DFT results

Within LAK, a (010) slab of baddeleyite-type hafnium oxide (film 5.2 angstroms in thickness) is found to have a theoretical band gap of 2.17 eV. As measured, bulk HfO2 (monoclinic, P21/c) has a band gap of 5.7 eV.

monoclinic Ga2Al3As2Sb2P (Cm) was studied in GGA-PBE, where its mean distance from Sb to its 4 nearest neighbours equals 2.659 Å and its mean distance from P to its 4 nearest neighbours equals 2.432 Å.

Within r2SCAN meta-GGA, cubic AgTe3 (Im-3m) is found to have a volume of 28.5 Å³/atom. Measurements on AgTe3 (R3m) find a volume of 28.44 Å³/atom (diffraction).

The (110) surface of LiMg2Pt (Fm-3m) (11.3 Å film) was studied in r2SCAN meta-GGA, where its density of states within about 0.2 eV of the Fermi level equals 0.376 states/eV per atom.

A (010) slab of monoclinic Al2GeSiO7 (Cm) (film 3.9 angstroms in thickness) was studied in SCAN, where its electron affinity equals 4.25 eV.

An atomically thin sheet of monoclinic Sb4Se3Te3 (C2/m) (1-layer-thick film) was studied in SCAN (remark: doubtful), where its hole mass (harmonic mean over directions) equals 0.843 m_e.

Within MACE-MPA-0 (machine-learned potential), a (11-20) slab of hexagonal NiFe (P-6m2) (film 7.4 angstroms in thickness) is found to have a surface energy of 2.56 J/m2.

Within GGA-PBE, alpha-PbO2-type tin dioxide is found to have a lattice constant a of 4.789 Å, a lattice constant b of 5.825 Å and a lattice constant c of 5.305 Å. As measured, it has a = 4.714, b = 5.727, c = 5.214 Å (powder, X-ray diffraction, on the paper's own axes).

Within r2SCAN meta-GGA, Sn substituting for As (site 5 of 6) in InGa2As3 (P3m1) (1 in 18) is found to have a substitution energy of 1.86 eV.

Within GGA-PBE, a (11-20) slab of trigonal magnesium phosphide (Mg3P2) (P-3m1) (film 8.3 angstroms in thickness) is found to have an ionization potential of 4.34 eV.

An atomically thin sheet of orthorhombic lanthanum tritelluride (LaTe3) (Cmcm) (2 layers thick) was studied in PBE+D4 (remark: doubtful), where its density of states within about 0.2 eV of the Fermi level equals 0.249 states/eV per atom.

Within r2SCAN meta-GGA, HfSiO4 (P63mc) is found to have a lattice constant a of 5.802 Å, a lattice constant c of 9.446 Å, a density of 3.263 g/cm³, a mean distance to the nearest neighbour of 1.671 Å and a shortest distance between two atoms of 1.618 Å. As measured, HfSiO4 (tetragonal, I41/amd) has a density of 7 g/cm³ (298 K).

A (010) slab of monoclinic Sr2PdZnSi6 (Cm) (film 4.4 angstroms in thickness) was studied in GGA-PBE, where its work function equals 3.87 eV.

Within r²SCAN+rVV10, an atomically thin sheet of rhombohedral ZrSSe (R3m) (2 layers thick) (remark: doubtful) is found to have an electron affinity of 5.64 eV.

An atomically thin sheet of Ta3Te4S2 was studied in GGA-PBEsol, where its formation energy equals -0.54 eV/atom.

Within PET-OMat-S (machine-learned potential), a (010) slab of orthorhombic In3PAs2 (Imm2) (film 6.4 angstroms in thickness) is found to have a surface energy of 0.49 J/m2.